- Na4SrSe2F2 (P4/mmm), same cell size and shape as Na4SrTe2F2: HSE06@PBE theoretical energy band gap 2.32 eV
- Sr2HfPbO6 (P4/mmm): HSE06@PBE theoretical energy band gap 3.13 eV
- Cd3HgS3Se (P3m1), sheared by +3.6% between the [1-100] and [11-20] axes: DFT-PBE (remark: doubtful: the gap is so narrow that the bands may be crossed or inverted) theoretical energy band gap 0.06 eV
- GaP (F-43m), on the lattice of GaAs: GW (G0W0@PBE) theoretical energy band gap 1.13 eV [measured: unstrained GaP (zinc blende, F-43m): band gap 2.34 eV (10 K)]
- NbSiC2 (R3m): LAK theoretical energy band gap 0.00 eV
- ordered InSe0.5S0.5 (R3m), +0.75% [0001] uniaxial strain: r²SCAN+D3(BJ) theoretical energy band gap 0.93 eV
- ordered WS1.25Se0.75 (Cm), -1% [001] uniaxial strain: DFT-PBEsol theoretical energy band gap 0.81 eV
- ordered W0.5Mo0.5O3 (P2_1), (001) biaxial strain, ε = +2%: DFT-PBEsol theoretical energy band gap 1.21 eV
- CrNiSe2 (P-3m1), P = 5 GPa: DFT-HSE06 theoretical energy band gap 0.00 eV
- cubic strontium titanate, +2.4% [110] uniaxial strain: GW (G0W0@LDA) theoretical energy band gap 3.26 eV [measured: unstrained SrTiO3 (Pm-3m): band gap 3.2 eV (298 K)]
- D022 TiAl3 (I4/mmm), at 3 GPa: DFT-r2SCAN theoretical energy band gap 0.00 eV [measured: TiAl3 (phase not stated) at ambient pressure: band gap 0 eV (metallic, no gap)]
- GaAlPSb (I-4m2): DFT-PBE theoretical energy band gap 0.40 eV
- In2GaBN4 (Cm): DFT-PBE theoretical energy band gap 0.36 eV
- bismuth pyrotitanate (Fd-3m): PBE0 theoretical energy band gap 4.61 eV [measured: band gap 2.9 eV (powder)]
- Cd2AsBr (P3m1): PBEsol0 theoretical energy band gap 0.61 eV
- 2H-WTe2 (P63/mmc), -3% biaxial strain in the (0001) plane: PBE0 theoretical energy band gap 1.74 eV [measured: WTe2 (1T' monolayer, Pmn21): band gap 0.06 eV (monolayer, film, doped, ARPES)]